Simulation summary

Task: estimate the r²SCAN result for Ti2Cu4Zn [Immm].
Answer: V_zz at the Ti nucleus 2.46 ×10²¹ V/m², EFG asymmetry (Ti) 0.33, magnitude of e²qQ/h at the Ti site 14.7 MHz, highest Ti NQR frequency 3.12 MHz, V_zz at the Zn nucleus -4.00 ×10²¹ V/m² and EFG asymmetry (Zn) 0.81

Q: What does r²SCAN give for PrNiP [P63/mmc]?
A: The V_zz at the Ni nucleus is 6.27 ×10²¹ V/m², the EFG asymmetry (Ni) is 0.00, the magnitude of e²qQ/h at the Ni site is 24.6 MHz, the highest Ni NQR frequency is 12.3 MHz, the V_zz at the P nucleus is -1.01 ×10²¹ V/m² and the EFG asymmetry (P) is 0.00.

Task: estimate the r²SCAN result for SrSO4 (strontium sulfate) [Cmcm, orthorhombic].
Answer: V_zz at the Sr nucleus 2.12 ×10²¹ V/m², EFG asymmetry (Sr) 0.39, magnitude of e²qQ/h at the Sr site 15.6 MHz, highest Sr NQR frequency 2.57 MHz, V_zz at the S nucleus -0.35 ×10²¹ V/m² and EFG asymmetry (S) 0.07
Experimentally, SrSO4 (Pnma) has a field gradient asymmetry of 0.7 (for Sr, by solid-state NMR, on a powder), a quadrupole coupling of 28.3 MHz (for Sr, for ⁸⁷Sr, by solid-state NMR, on a powder) and a field gradient asymmetry of 0.84 (for S, give or take 0.1, by solid-state NMR).

Q: What does r²SCAN give for SrZn2GeSi [I4mm, tetragonal]?
A: The V_zz at the Sr nucleus is 2.38 ×10²¹ V/m², the EFG asymmetry (Sr) is 0.00, the magnitude of e²qQ/h at the Sr site is 17.5 MHz, the highest Sr NQR frequency is 2.92 MHz, the V_zz at the Zn nucleus is -2.42 ×10²¹ V/m² and the EFG asymmetry (Zn) is 0.72.